Formula; Space group; System; Theory; Remark; Result; lab value
Al8Pt4IrCo; C2/m; -; optPBE-vdW; doubtful: it includes the strain energy of another functional's geometry; mixing energy relative to CoPt2Al4 and IrPt2Al4 in the R-3m structure 3.400 meV per atom; -
B1 neptunium monosulfide; -; -; GGA-PBEsol; -; "D(E) averaged from about 0.2 eV below to about 0.2 eV above E_F 3.026 states/eV per atom; average Fermi velocity 1.138 10⁵ m/s; spin polarisation of the electronic states near the Fermi level 78.59 %; maximum local spin moment 3.281 μB"; ordered moment = 0.9 μB (for Np, 4.2 K)
NiCaBa (010) surface; P2_1/m; 10.4 Å thick film; r²SCAN; -; surface energy γ 0.55 J m-2; -
YCd2SbO6; R3; neutral Y vacancy, 40-atom cell; r²SCAN+D3(BJ)-ATM; -; "calculated largest eigenvalue gap in the neighborhood of the Fermi level 2.110 eV; calculated highest occupied to lowest unoccupied eigenvalue gap 0.000 eV"; -
Ga2Nb2Ti; -; (100)-cut slab, ≈14-Å-thick layer with the outermost Ga substituted by Al, indices in the ordered crystal's lattice basis; GGA-PBEsol; -; calculated E_g 0.00 eV; -
Ba2IrO4; I4/mmm; (001) surface, 6.6 Å film; r²SCAN; -; D(E) averaged from about 0.2 eV below to about 0.2 eV above E_F 0.523 states/eV per atom; -
Sn2In3Au3 (110) surface; Pmm2; 7.1 Å thick film; r²SCAN; -; workfunction 4.33 eV; -
OsCrTlO6; P312; -; HISS; -; calculated E_g 0.00 eV; -
Cu2Pt (101) surface; I4_1/amd; 10.9 Å thick film; r²SCAN+SOC; -; workfunction 4.97 eV; -
Bi2Sr5O2; P4/mmm; -; B1WC; -; "calculated largest eigenvalue gap in the neighborhood of the Fermi level 1.352 eV; calculated highest occupied to lowest unoccupied eigenvalue gap 1.352 eV"; -
ceria (cerium dioxide); Fm-3m; (111) slab, 9.3 Å thick film; r²SCAN; -; E_vac − E_VBM 6.55 eV; CeO2 (Fm-3m): ionisation energy = 7.7 eV (film, (111) face, photoelectron spectroscopy)
niobium diboride; P-3m1; vanadium replacing Nb, substitution level 1/18; GAM; -; D(E) averaged from about 0.4 eV below to about 0.4 eV above E_F 0.317 states/eV per atom; -